Calculations on ZrTiN2 (space group P-6m2) with GGA-PBEsol yield an electron-phonon resistivity at 300 K of 15.7 micro-ohm cm.

With GGA-PBEsol, we obtain for Al4Se5S (space group P1) a cell volume per atom of 23.9 A^3/atom.

With GGA-PBEsol, we obtain for B1 zirconium monocarbide a dimensionless electron–phonon coupling λel-ph of 0.172 and an electron mean free path at 300 K of 21.46 nm.

Calculations on B2 ruthenium aluminide (space group Pm3̄m, #221) with r²SCAN yield a bulk modulus B of 223 GPa. Experimentally, RuAl (Pm-3m) has a bulk modulus of 208 GPa.

Calculations on SiC (space group Cmmm) (at 3 GPa) with BEEF-vdW yield a cell volume per atom of 14.3 A^3/atom. Measurements on SiC (R3m) at ambient pressure find a volume of 10.33 Å³/atom (diffraction).

Calculations on Nb₂TaMo₃ (space group Cmm2, #35) with PET-OMAD-S (machine-learned potential) yield a bulk modulus B of 201 GPa.

Calculations on NaLiSrBr4 (space group Cm) (at 4 GPa) with DD-RSH-CAM yield a calculated band gap Eg of 7.07 eV.

Calculations on MgZn₅Se₄Te₂ (space group P31m, #157) with r²SCAN (remark: without LO-TO splitting) yield a highest optical phonon frequency at Γ of 266 1/cm.

Calculations on ordered Ta₀.₅Nb₀.₅As (space group Pc, #7) with LDA yield a formation energy from the elements of -0.69 eV atom⁻¹.

Calculations on Bi₂CrInO₆ (space group R3, #146) with BLYP (remark: doubtful: it includes the strain energy of another functional's geometry) yield a formation energy from the elements of -1.46 eV atom⁻¹.

With GGA-PBEsol, we obtain for ScAuGe (space group P6₃mc, #186) (+1% [112̄0] uniaxial strain) an a-axis lattice constant of 4.304 Å, a lattice constant c of 6.775 Å, a density ρ of 9.539 g cm⁻³, an average nearest-neighbor distance of 2.659 Å, a distance from germanium to the closest atom in its first coordination shell of 2.576 Å and a distance from germanium to the furthest atom in its first coordination sphere of 3.214 Å. Measurements on unstrained ScAuGe (P63mc) find a = 4.308, c = 6.846 Å (diffraction).

With SOGGA11-X, we obtain for α-quartz SiO2 (space group P3221) a calculated min. direct gap of 9.963 eV. When SiO2 (P42/mnm) is measured, the optical gap is 8.75 eV (single crystal, 290 K, optical absorption threshold).

With MACE-MPA-0 (machine-learned potential), we obtain for La₄SnSe₃ (space group I4/mmm, #139) (-0.8% [100] uniaxial strain) a cell volume per atom of 30.1 A^3/atom.

Calculations on TaCu₆Al (space group P4/mmm, #123) (using the TaPd₆Al cell parameters) with GGA-PBEsol yield a calculated band gap Eg of 0.00 eV.

Calculations on La₃AlO (space group Pm3̄m, #221) (strained +3.38% in shear between [110] and [001]) with r²SCAN yield an electron-phonon resistivity at 300 K of 24.0 micro-ohm cm.

With PET-MAD-S 1.6 (machine-learned potential), we obtain for Y₄Sc (space group I4/m, #87) a bulk modulus B of 37 GPa.

With PET-OMat-S (machine-learned potential), we obtain for MgYScPt2 (space group I-4m2) (+1% biaxial strain in the (001) plane) a lowest q = 0 optical phonon frequency ν_opt (minus sign if imaginary) of 57.86 1/cm.

Calculations on ScHf₃Zr₂ (space group P6̄2m, #189) with GGA-PBEsol yield a formation energy from the elements of -0.02 eV atom⁻¹.

Calculations on Mo₃N (space group P6₃22, #182) with HSE yield a cell volume per atom of 12.9 A^3/atom.

With GGA-PBEsol, we obtain for Ni₄SeO₃ (space group I4̄2m, #121) a bulk modulus B of 158 GPa.

Calculations on Cs₂HgS₂ (space group I4/mmm, #139) with SCAN yield an average electron effective mass of 0.52 mₑ.

Calculations on AlGaPSb (space group Pmc2₁, #26) with GGA-PBEsol yield a bulk modulus B of 66 GPa.

With PET-MAD-S 1.6 (machine-learned potential), we obtain for Mg₂ZnSeTe₂ (space group I4̄m2, #119) a lowest q = 0 optical phonon frequency ν_opt (minus sign if imaginary) of 56.86 1/cm.

Calculations on NbRh₄Al₅ (space group P4/mmm, #123) with GGA-PBEsol yield a formation energy from the elements of -0.93 eV atom⁻¹.